[r2SCAN meta-GGA] Heusler Au2InY: density = 11.82 g/cm³, mean distance to the nearest neighbour = 3.010 Å, lattice constant a = 6.951 Å, mean distance from the Y site to its 8 nearest neighbours = 3.010 Å; vs experimental value: a = 6.905 Å (diffraction)
[r2SCAN meta-GGA] GeSi5 in P3m1: density = 2.871 g/cm³, mean distance to the nearest neighbour = 2.362 Å, mean distance from Ge to its 4 nearest neighbours = 2.387 Å
[r2SCAN meta-GGA] GeSn6C in P3m1: density = 5.776 g/cm³, mean distance to the nearest neighbour = 2.544 Å, lattice constant a = 4.280 Å, lattice constant c = 14.45 Å, mean distance from the Sn site to its first shell of neighbours = 2.692 Å
[r2SCAN meta-GGA] As2Ba in C2/c: density = 5.494 g/cm³, mean distance to the nearest neighbour = 2.818 Å, lattice constant a = 7.965 Å, lattice constant b = 4.660 Å, lattice constant c = 9.354 Å, β of the conventional cell = 90.44 °
[r2SCAN meta-GGA] BaSi in Cmcm: density = 4.345 g/cm³, mean distance to the nearest neighbour = 2.956 Å, lattice constant a = 5.067 Å, lattice constant b = 12.03 Å, lattice constant c = 4.149 Å, mean distance from the Ba site to its 7 nearest neighbours = 3.465 Å; vs experimental value: density = 4.433 g/cm³ (X-ray), a = 5.028, b = 11.929, c = 4.131 Å (diffraction, on the paper's own axes)
[HSE06 hybrid DFT] RbNaS in P4/nmm: density = 2.779 g/cm³, mean distance to the nearest neighbour = 3.005 Å, lattice constant a = 4.704 Å, lattice constant c = 7.588 Å, mean distance from the Rb site to its 9 nearest neighbours = 3.508 Å; vs experimental value: a = 4.696, c = 7.559 Å (diffraction)
[r2SCAN meta-GGA] CoMgNi3Sc in R3m: density = 6.348 g/cm³, mean distance to the nearest neighbour = 2.518 Å, lattice constant a = 4.874 Å, lattice constant c = 11.61 Å, mean distance from Ni to its 6 nearest neighbours = 2.422 Å, mean distance from Co to its 6 nearest neighbours = 2.392 Å
[r2SCAN meta-GGA] RuZr2 in I4/mmm: density = 8.230 g/cm³, mean distance to the nearest neighbour = 2.826 Å, lattice constant a = 3.289 Å, lattice constant c = 10.57 Å, mean distance from the Zr site to its 14 nearest neighbours = 3.130 Å
[r2SCAN meta-GGA] zinc-blende InSb in F-43m, +1% uniaxial strain along [110]: density = 5.551 g/cm³, mean distance to the nearest neighbour = 2.840 Å, shortest distance from In to its first shell of neighbours = 2.840 Å, longest distance from In to its first shell of neighbours = 2.847 Å, mean transverse strain = -0.256 %; vs experimental value: unstrained InSb (cubic -43m, F-43m): density = 5770 kg/m³
[r2SCAN meta-GGA] Au3Mg2Y2Zn in I4mm: density = 9.013 g/cm³, mean distance to the nearest neighbour = 2.913 Å, lattice constant a = 4.877 Å, lattice constant c = 13.67 Å, mean distance from the Zn site to its 9 nearest neighbours = 2.986 Å
[HSE06 hybrid DFT] Ga2S2Se2Zn in C2: density = 4.462 g/cm³, mean distance to the nearest neighbour = 2.343 Å, lattice constant a = 12.28 Å, lattice constant b = 5.317 Å, lattice constant c = 5.358 Å, β of the conventional cell = 114.7 °
[HSE06 hybrid DFT] Sc4Se5Te in C2: density = 4.624 g/cm³, mean distance to the nearest neighbour = 2.689 Å, lattice constant a = 11.85 Å, lattice constant b = 6.835 Å, lattice constant c = 7.460 Å, β of the conventional cell = 123.4 °
[r2SCAN meta-GGA] HfCo2Si2 in I4/mmm: density = 8.960 g/cm³, mean distance to the nearest neighbour = 2.347 Å, lattice constant a = 3.699 Å, lattice constant c = 9.547 Å, mean distance from the Co site to its 4 nearest neighbours = 2.218 Å
[DFT (PBEsol)] F6NiZr in R-3: density = 3.481 g/cm³, mean distance to the nearest neighbour = 1.983 Å, lattice constant a = 5.621 Å, mean distance from the Ni site to its 6 nearest neighbours = 1.980 Å
[r2SCAN meta-GGA] Hg3SSeTe in Imm2: density = 7.697 g/cm³, mean distance to the nearest neighbour = 2.665 Å, lattice constant a = 4.425 Å, lattice constant b = 4.425 Å, lattice constant c = 18.52 Å, mean distance from the Hg site to its 4 nearest neighbours = 2.700 Å
[DFT (PBEsol)] Ca2NbO3 in C2/m: density = 5.066 g/cm³, mean distance to the nearest neighbour = 2.286 Å, lattice constant a = 5.508 Å, lattice constant b = 3.187 Å, lattice constant c = 8.256 Å, β of the conventional cell = 90.02 °